Simulation summary

Formula  Space group  System  Theory  Result  expt.
GaAlSeS  P3m1  -  PBE+D3(BJ)  unit-cell edge length a 3.658 Å; lattice constant c 15.84 Å; mass density 3.758 g/cm3; average distance from each atom to its closest neighbor 2.395 Å; minimum first-shell distance around Se 2.433 Å; distance from Se to its farthest first-shell neighbor 2.445 Å  -
Cu2ZnO4  I41/amd  +1% biaxial strain parallel to (110)  PBE  unit-cell edge length a 5.495 Å; lattice constant c 10.92 Å; mass density 5.167 g/cm3; average distance from each atom to its closest neighbor 1.881 Å; minimum first-shell distance around Cu 1.862 Å; distance from Cu to its farthest first-shell neighbor 1.865 Å  -
InGaAl2N4  P3m1  -1% biaxial strain parallel to (0001)  PBE  unit-cell edge length a 3.218 Å; lattice constant c 10.72 Å; mass density 5.087 g/cm3; average distance from each atom to its closest neighbor 1.937 Å; minimum first-shell distance around Al 1.877 Å; distance from Al to its farthest first-shell neighbor 1.945 Å  -
Nb2CSi  R-3m  -  PBEsol  unit-cell edge length a 3.143 Å; lattice constant c 19.52 Å; mass density 6.737 g/cm3; average distance from each atom to its closest neighbor 2.313 Å  -
W2VCrN4  Pmm2  -  PBE  unit-cell edge length a 2.805 Å; unit cell dimension b 11.09 Å; lattice constant c 4.836 Å; mass density 11.63 g/cm3; average distance from each atom to its closest neighbor 2.109 Å; minimum first-shell distance around N 2.074 Å  -
Ti2Te3  P-31c  -  r2SCAN  unit-cell edge length a 6.797 Å; lattice constant c 12.68 Å; mass density 6.269 g/cm3; average distance from each atom to its closest neighbor 2.780 Å; minimum first-shell distance around Ti 2.779 Å; distance from Ti to its farthest first-shell neighbor 3.043 Å  -
Ba2ZrTiO6  P4/mmm  +1% uniaxial strain along [001]  r2SCAN  unit-cell edge length a 5.771 Å; lattice constant c 4.168 Å; mass density 6.097 g/cm3; average distance from each atom to its closest neighbor 2.190 Å; minimum first-shell distance around Ba 2.886 Å; distance from Ba to its farthest first-shell neighbor 2.917 Å  -
TlGaPAs  Pmm2  -  PBEsol  unit-cell edge length a 4.081 Å; unit cell dimension b 4.123 Å; lattice constant c 5.884 Å; mass density 6.374 g/cm3; average distance from each atom to its closest neighbor 2.466 Å; minimum first-shell distance around Tl 2.587 Å  -
PbGeCO6  P2  under an applied pressure of 5 GPa  PBE  unit-cell edge length a 4.662 Å; unit cell dimension b 5.587 Å; lattice constant c 5.053 Å; mass density 5.403 g/cm3; average distance from each atom to its closest neighbor 1.585 Å; minimum first-shell distance around C 1.386 Å  -
Li2MgMnF7  Ima2  -  PBE+U  unit-cell edge length a 10.49 Å; unit cell dimension b 6.992 Å; lattice constant c 7.385 Å  -
B3As3N8  Pm  -  PBE  unit-cell edge length a 7.231 Å; unit cell dimension b 2.812 Å; lattice constant c 7.688 Å; mass density 4.366 g/cm3; average distance from each atom to its closest neighbor 1.655 Å; β (conventional cell) 116.1 °  -
ZrTaSi2  Pmmm  -  PBEsol  unit-cell edge length a 3.710 Å; unit cell dimension b 3.792 Å; lattice constant c 4.673 Å; mass density 8.293 g/cm3; average distance from each atom to its closest neighbor 2.652 Å  -
In2SbBi  P21/m  +2.4% biaxial strain parallel to (001)  PBEsol  unit-cell edge length a 4.982 Å; unit cell dimension b 4.947 Å; lattice constant c 9.422 Å; mass density 8.014 g/cm3; average distance from each atom to its closest neighbor 3.031 Å; minimum first-shell distance around Bi 3.089 Å  -
Pb2CaFeO4  Pmmm  -  PBEsol  unit-cell edge length a 3.499 Å; unit cell dimension b 4.277 Å; lattice constant c 8.174 Å; mass density 7.796 g/cm3; average distance from each atom to its closest neighbor 2.123 Å  -
Sn2Si3Ge5  R3m  +0.75% [0001] uniaxial strain  PBE  unit-cell edge length a 4.131 Å; lattice constant c 51.14 Å; mass density 4.514 g/cm3; average distance from each atom to its closest neighbor 2.483 Å; minimum first-shell distance around Sn 2.602 Å; distance from Sn to its farthest first-shell neighbor 2.694 Å  -
Li2ZrTeO6  R3  -  PBE  unit-cell edge length a 5.223 Å; lattice constant c 14.02 Å; mass density 4.942 g/cm3; average distance from each atom to its closest neighbor 1.972 Å; minimum first-shell distance around Li 2.011 Å; distance from Li to its farthest first-shell neighbor 2.015 Å  a = 5.172, c = 13.847 Å (diffraction)
Ba3In2O5F2  I4/mmm  -  PBEsol  unit-cell edge length a 4.186 Å; lattice constant c 22.54 Å; mass density 6.387 g/cm3; average distance from each atom to its closest neighbor 2.335 Å  a = 4.18, c = 22.82 Å (joint powder X-ray and neutron refinement)
BiSb3S6  -  atomically thin sheet, uniaxial ΔL/L0 = +0.5% along the in-plane direction orthogonal to a shortest lattice vector  PBE  unit-cell edge length a 3.863 Å; unit cell dimension b 20.53 Å; average distance from each atom to its closest neighbor 2.515 Å; thickness t measured between outermost atomic centres 6.059 Å; minimum first-shell distance around Sb 2.439 Å; distance from Sb to its farthest first-shell neighbor 2.888 Å  -
LiYCr3O8  P3m1  -  PBE+U  unit-cell edge length a 5.846 Å; lattice constant c 4.960 Å  -
MgB2ZrO6  R-3  -  PBE  unit-cell edge length a 4.791 Å; lattice constant c 15.34 Å; mass density 3.809 g/cm3; average distance from each atom to its closest neighbor 1.538 Å  -
indium germanate  Fd-3m  -  PBE  unit-cell edge length a 9.864 Å; mass density 6.739 g/cm3; average distance from each atom to its closest neighbor 1.973 Å; minimum first-shell distance around Ge 1.912 Å; distance from Ge to its farthest first-shell neighbor 1.912 Å  -
Cs2LiInI6  P4/mmm  -  PBEsol  unit-cell edge length a 5.893 Å; lattice constant c 11.80 Å; mass density 4.655 g/cm3; average distance from each atom to its closest neighbor 3.097 Å  -
Ga7CCl12  R-3  -  PBE  unit-cell edge length a 13.01 Å; lattice constant c 9.092 Å; mass density 3.457 g/cm3; average distance from each atom to its closest neighbor 2.407 Å; minimum first-shell distance around C 2.339 Å; distance from C to its farthest first-shell neighbor 2.339 Å  -
AlSb  Cmcm  -1.5% uniaxial strain along [010]  PBEsol  unit-cell edge length a 5.605 Å; unit cell dimension b 6.219 Å; lattice constant c 5.229 Å; mass density 5.420 g/cm3; average distance from each atom to its closest neighbor 2.791 Å; minimum first-shell distance around Sb 2.791 Å  unstrained AlSb (F-43m): density = 4.26 g/cm³ (300 K)